Calculated properties

DFT (PBE) run on ZrNa2F6 (#136) finished: volume per atom = 15.5 A^3/atom [expt.: ZrNa2F6 (P21/c): volume 13.34 Å³/atom (diffraction)]
r²SCAN+rVV10 run on MnK2Se2 (#72) finished: volume per atom = 29.3 A^3/atom [expt.: volume 30.44 Å³/atom (diffraction)]
DFT (r2SCAN) run on cubic perovskite CaCsCl3 (#221) finished: volume per atom = 31.6 A^3/atom
optB86b-vdW run on InErNa2Te4 (#166) finished: volume per atom = 30.4 A^3/atom
DFT (r2SCAN) run on TiCu4S4 (#121) finished: volume per atom = 17.2 A^3/atom
HSE06+D3 run on LaSe2 (#14) finished: volume per atom = 24.8 A^3/atom
r²SCAN+rVV10 run on Cs2P4S11 (#5) finished: volume per atom = 26.4 A^3/atom
r²SCAN+rVV10 run on FeSb2 (#58), spin polarisation off finished: volume per atom = 19.6 A^3/atom [expt.: FeSb2 (Pnnm): volume 20.32 Å³/atom (diffraction)]